{"compound": "ordered ZnS0.5Se0.5", "space_group": "P3m1", "system": "neutral sulfur-site vacancy (V_S) (site 1 of 2), 32-site supercell, all Δμ = 0 relative to the elemental phases", "method": "rev-vdW-DF2", "remark": "doubtful: it includes the strain energy of another functional's geometry", "formation energy [eV]": 3.8}
{"compound": "As3GaIn3P", "space_group": "Pmm2", "system": "neutral indium-site vacancy (V_In) (next to 4 As), 32-site supercell, all Δμ = 0 relative to the elemental phases", "method": "PET-OMat-S (machine-learned potential)", "formation energy [eV]": 2.9}
{"compound": "InO6Sc3", "space_group": "R3", "system": "lead incorporated on the indium sublattice (Pb_In), 1 out of 4", "method": "LDA", "net spin moment of the cell [μB]": 1, "largest spin moment on one atom [μB]": 0.379}
{"compound": "Al2NP", "space_group": "R-3m", "system": "(11-20) slab, film thickness 6.3 Å", "method": "PBEsol", "remark": "doubtful", "work function [eV]": 4.4}
{"compound": "LiFeP", "space_group": "P4/nmm", "method": "PBEsol", "density of states within about 0.2 eV of the Fermi level [states/eV per atom]": 0.517}
{"compound": "LaAl4", "space_group": "I4/mmm", "system": "(100) surface, 6.5 Å film", "method": "WC", "remark": "doubtful", "density of states within about 0.2 eV of the Fermi level [states/eV per atom]": 0.345}
{"compound": "Ga3Al2Sb5", "space_group": "R3m", "method": "SevenNet-0 (machine-learned potential)", "volume [Å³/atom]": 30}
{"compound": "AgBiP2Se6", "space_group": "R-3", "system": "2D sheet, layer count 1", "method": "PBE+D3(BJ)", "calculated smallest direct gap [eV]": 1.552, "lab value": "bulk AgBiP2Se6 (R-3): smallest direct gap 1.67 eV (20 K, micro-thermoreflectance)"}